Computed values

L10 NiFe (P4/mmm), started as P4/mmm by r2SCAN meta-GGA => net magnetic moment μ 1.76 μB per atom; vs experiment: Fe0.5Ni0.5 (alloy, Fm-3m): saturation moment per atom = 1.69 μB (experimental value quoted from Swartzendruber et al.)
HfNb3Si4 (hafnium niobium silicide) (Pmmm) by DFT (PBE) => electronic density of states near the Fermi level (within about 0.2 eV) 0.462 states/eV per atom
HfZr3O8 (Amm2) by PBE0@PBE => computed smallest direct gap 6.977 eV
LaBiFe2O6 (lanthanum bismuth iron oxide) (R3), spins alternating (0001) planes by DFT (PBEsol) => computed E_gap 0.59 eV; vs experiment: LaBiFe2O6 (orthorhombic perovskite, Pnma): band gap = 2.17 eV (ceramic, UV-Vis-NIR diffuse reflectance)
PbFe2O4 (Ama2) by DFT (PBEsol) (remark: not the ground state) => calculated density 5.891 g/cm^3, ⟨dNN⟩ 1.938 Å, lattice parameter a 8.582 Å, lattice parameter b 9.383 Å, lattice constant c 5.362 Å, average nearest-neighbor distance at the 4-coordinate Fe site 1.884 Å
NiAl (R-3m), on the lattice of NiPt by DFT-LDA => ⟨dNN⟩ 2.580 Å, average nearest-neighbor distance at the 12-coordinate Al site 2.623 Å
Pb2HfZrO6 (lead hafnium zirconium oxide) (Fm-3m) by MACE-MPA-0 (machine-learned potential) (remark: without LO-TO splitting) => highest-frequency Γ mode without LO–TO splitting 800 1/cm
BiGe2SbS5, sheet by PW91 (remark: doubtful) => E_vac − E_CBM 4.80 eV